First-principles data

With PBEsol, we obtain for Ga5InAs3Sb3 [Cm] (+2.25% shear strain between [100] and [010]) an average distance from each atom to its closest neighbor of 2.519 Å, a shortest Ga nearest-neighbour distance of 2.443 Å and a first-shell Ga bond distance (max.) of 2.680 Å.
Calculations on zinc-blende AlP [F-43m] (-4.5% uniaxial strain along [110], other dimensions held) with GFN1-xTB (tight binding) yield a softest optical mode frequency at q = 0 (negative if unstable) of 389.2 1/cm.
Calculations on ordered Ba0.5Ca0.5TiO3 [Fm-3m] with r2SCAN yield a GH of 118.7 GPa, a Hill-averaged Young's modulus of 293.9 GPa, a stiffness matrix element C11 of 339.3 GPa, a stiffness matrix element C12 of 111.5 GPa and a stiffness matrix element C44 of 121.9 GPa.
With PBE+D3(BJ), we obtain for MgSnO2 [P4mm] (at 4 GPa) a volume of 15.3 Å3/atom.
Calculations on Mg7S3Se2Te2 [Imm2] with SevenNet-l3i5 (machine-learned potential) yield a softest optical mode frequency at q = 0 (negative if unstable) of 36.75 1/cm.
With PBEsol, we obtain for ordered SnSe0.2Te0.8 [I4/mmm] a heat of formation of -0.31 eV per atom.
Calculations on MgSnCdO3 [P4mm] (at 6 GPa) with PBE+D3(BJ) yield a directionally averaged hole effective mass (harmonic mean) of 0.637 m₀.
With TPSS, we obtain for Al4NiPt3 [R3] a calculated energy gap of 0.00 eV.
Calculations on ordered Ge0.75Si0.25 [C2/m] (+3% uniaxial strain along [001]) with GFN1-xTB (tight binding) yield a softest optical mode frequency at q = 0 (negative if unstable) of 54.70 1/cm.
Calculations on gamma-CuBr [F-43m] (+2% uniaxial strain along [111], other dimensions held) with optB86b-vdW (remark: without LO-TO splitting) yield a top zone-centre optical mode of 127 1/cm. As measured, unstrained CuBr (F-43m) has a highest zone-centre phonon of 135 cm⁻¹ (77 K, inelastic neutron scattering).
Calculations on Cd6SSe2Te3 [P3m1] with LAK yield a directionally averaged hole effective mass (harmonic mean) of 0.289 m₀.
With AM05, we obtain for Cr2Te3 [R-3] (remark: doubtful: it includes the strain energy of another functional's geometry) a heat of formation of -0.10 eV per atom.
Calculations on LaLuAl2O6 [R32] with PBEsol yield a CBM effective mass of 1.74 m₀.
Calculations on ordered NbTi3Si3.5Ge0.5 [Pmmm] with PBEsol yield a heat of formation of -0.54 eV per atom.
Calculations on PtS (platinous sulfide) [P4_2/mmc] with MACE-MPA-0 (machine-learned potential) yield a heat of formation of -0.43 eV per atom. Experiment gives it a formation enthalpy of -0.423 eV/atom (cooperite).
Calculations on In2GaAs3 [I-4m2] with revTPSS yield a volume of 26.6 Å3/atom.
Calculations on In2GaSb3 [Cmcm] with PBEsol yield a volume of 30.8 Å3/atom.
With SevenNet-l3i5 (machine-learned potential), we obtain for BaAlBO3F2 [P-62c] a volume of 12.7 Å3/atom. Experimentally, BaAlBO3F2 (P63/m) has a volume of 12.12 Å³/atom (diffraction).
With rVV10, we obtain for GeTaCSn [R3m] a volume of 20.7 Å3/atom.
With PBEsol, we obtain for Pr2O3 (dipraseodymium trioxide) [P-3m1] (+1% uniaxial strain along [0001]) a net magnetic moment μ of 0.80 μB per atom.
With PBE+D3(BJ), we obtain for ordered CdS0.5Se0.5 [P3m1] (-2.4% biaxial strain in the (0001) plane) a strain energy Es of 9.593 meV per atom and a mean biaxial stress (tension positive) of -2.057 GPa.
With PBE, we obtain for In3GaPSb3 [Pmm2] a GH of 22.18 GPa, a Hill-averaged Young's modulus of 56.66 GPa, a ν (Hill average) of 0.277, an empirically estimated Vickers hardness of 3.349 GPa, a polycrystalline longitudinal sound velocity of 3.712 km s⁻¹ and an isotropic aggregate VS of 2.061 km s⁻¹.
Calculations on Sn2GeSi4 [R3m] (+1% biaxial strain in the (0001) plane) with SevenNet-0 (machine-learned potential) yield a volume of 24.6 Å3/atom.
With PBE+U, we obtain for Ni12Eu2P7 [P-6] a heat of formation of -0.66 eV per atom.